Computed values

| Crystal | Space group | Case | Functional | Remark | Result | measured |
|---|---|---|---|---|---|---|
| Na<sub>2</sub>TiTeO<sub>6</sub> | R3 | biaxial ε<sub>∥</sub> = -0.8%, (0001) plane | HSE06 | - | calculated minimum direct energy gap 4.654 eV; strain energy per atom 1.554 meV per atom; mean in-plane stress (negative in compression) -2.519 GPa | - |
| Ba<sub>3</sub>BeN<sub>2</sub>O | P4/mmm | - | MS1 | - | calculated minimum direct energy gap 0.926 eV | - |
| Ag<sub>2</sub>MgHgF<sub>6</sub> | R3 | at the lattice parameters of Na<sub>2</sub>MgHgF<sub>6</sub> | LDA | - | calculated minimum direct energy gap 0.977 eV | - |
| LiInSe<sub>2</sub> | R-3m | - | r²SCAN | - | calculated minimum direct energy gap 1.526 eV | LiInSe2 (orthorhombic, Pna21): band gap = 2.86 eV (direct) |
| RbHS | P2<sub>1</sub>/m | biaxial ε<sub>∥</sub> = +1.5%, (010) plane | RS-DDH | - | calculated minimum direct energy gap 5.807 eV | - |
| Ag<sub>2</sub>AlBSe<sub>4</sub> | I-4 | - | LDA | - | calculated minimum direct energy gap 1.290 eV | - |
| Sn<sub>3</sub>PbSi<sub>2</sub> | Imm2 | at the lattice parameters of Sn<sub>3</sub>GeSi<sub>2</sub> | HSE06 | - | calculated minimum direct energy gap 0.307 eV | - |
| Ru<sub>2</sub>Ge<sub>3</sub> | P-4c2 | under 12 GPa pressure | OFR2 | - | calculated minimum direct energy gap 0.370 eV | Ru2Ge3 (high-temperature, P-4c2) at ambient pressure: band gap = 0.34 eV (thermal gap) |
| Rb<sub>5</sub>AgSOTe | P4mm | - | r²SCAN+D3(BJ)-ATM | - | calculated minimum direct energy gap 1.905 eV | - |
| polar orthorhombic ZrO<sub>2</sub> | - | +1.2% shear, axes [001] and [010] | PBEsol | - | calculated minimum direct energy gap 3.968 eV | unstrained ZrO2 (monoclinic, P21/c): smallest direct gap = 5.3 eV (electron energy loss spectroscopy) |
| BeCd2Se3 | P3m1 | - | LDA (VWN) | - | calculated minimum direct energy gap 0.673 eV | - |
| Al<sub>2</sub>TeSe<sub>4</sub> | I4/m | under 1 GPa pressure | HSE06 | - | calculated minimum direct energy gap 2.610 eV | - |
| BaMg<sub>5</sub>P<sub>4</sub> | P-3m1 | - | DD-r²SCANH | - | calculated minimum direct energy gap 2.514 eV | - |
| Pb2Sn2SeSTe2 | Pm | - | DD-RSH-CAM+SOC | doubtful: the gap is so narrow that the bands may be crossed or inverted | calculated minimum direct energy gap 0.102 eV | - |
| Ba<sub>2</sub>PbGeO<sub>6</sub> | P2<sub>1</sub> | - | evGW0@PBEsol | - | calculated minimum direct energy gap 3.552 eV | - |
| wurtzite CdS | P63mc | +2% uniaxial strain along [0001], other dimensions held | B3PW91 | - | calculated minimum direct energy gap 2.424 eV | unstrained CdS (hexagonal, P63mc): band gap = 2.42 eV |
| La<sub>4</sub>N<sub>2</sub>S<sub>3</sub> | C2/c | - | N12-SX | - | calculated minimum direct energy gap 2.735 eV | - |
| CaB<sub>2</sub>SnO<sub>6</sub> | R-3c | - | HSE06 | - | calculated minimum direct energy gap 6.251 eV | - |
| orthorhombic MgSiN2 | Pna21 | +0.75% biaxial strain in the (100) plane | r²SCAN | - | calculated minimum direct energy gap 5.076 eV | MgSiN2 (Pna21): smallest direct gap = 6.35 eV (film, optical transmittance) |
| RuAl2 | Fddd | +1.5% uniaxial strain along [010], other dimensions held | GW (G0W0@HSE06) | - | calculated minimum direct energy gap 1.664 eV | - |
| In2AlAs2Bi | Cm | - | PBEsol0 | doubtful: the run may have ended in a false, metastable or unconverged electronic or spin state | calculated minimum direct energy gap 0.221 eV | - |
| beta-Al2TiO5 | Cmcm | -2% uniaxial strain along [001] | HSE06 | - | calculated minimum direct energy gap 4.958 eV | - |
| Sr<sub>2</sub>GeO<sub>4</sub> | I4/mmm | biaxially strained by +1.5% in the (001) plane, cell otherwise fixed | HSE06 | - | calculated minimum direct energy gap 4.711 eV | - |
| In<sub>2</sub>Ga<sub>2</sub>BAs<sub>5</sub> | I-4m2 | - | HISS | - | calculated minimum direct energy gap 0.971 eV | - |
| HfZrO<sub>4</sub> | Pc | - | DD-r²SCANH | - | calculated minimum direct energy gap 6.247 eV | - |
| HgO | P6<sub>3</sub>mc | - | r²SCAN+SOC | doubtful: the gap is so narrow that the bands may be crossed or inverted | calculated minimum direct energy gap 0.088 eV | - |
| Sr6ZrSe8 | Fm-3m | on the lattice of Ca6ZrSe8 | DSH | - | calculated minimum direct energy gap 3.089 eV | - |
| SnSe<sub>2</sub> | I-42d | - | HSE06 | - | calculated minimum direct energy gap 2.323 eV | SnSe2 (P-3m1): smallest direct gap = 1.62 eV (optical measurement) |
| half-Heusler HfRhSb | - | - | HSE06 | - | calculated minimum direct energy gap 2.205 eV | - |
| ZnSiN2 | I-42d | - | HSE06 | - | calculated minimum direct energy gap 4.768 eV | - |
| ZnGeTe<sub>2</sub> | R3m | - | PBEsol0 | - | calculated minimum direct energy gap 2.349 eV | - |
| MgSnN<sub>2</sub> | I-42d | - | mBEEF | - | calculated minimum direct energy gap 1.494 eV | MgSnN2 (alloy, Fm-3m): band gap = 2.3 eV |